First-principles data

calcium difluoride (P4/nmm) was studied in r²SCAN, where its theoretical minimum direct band gap equals 7.84 eV. As measured, CaF2 (Fm-3m) has a smallest direct gap of 12.1 eV (far-UV reflectance).

Ra2Sn (Pnma) was studied in HSE, where its theoretical minimum direct band gap equals 0.24 eV.

Within r²SCAN, Bi2CaTeSe3 (Pm) is found to have a theoretical minimum direct band gap of 0.80 eV.

NbCrLi2O4 (P6_3/mmc) was studied in HSE, where its theoretical minimum direct band gap equals 2.63 eV.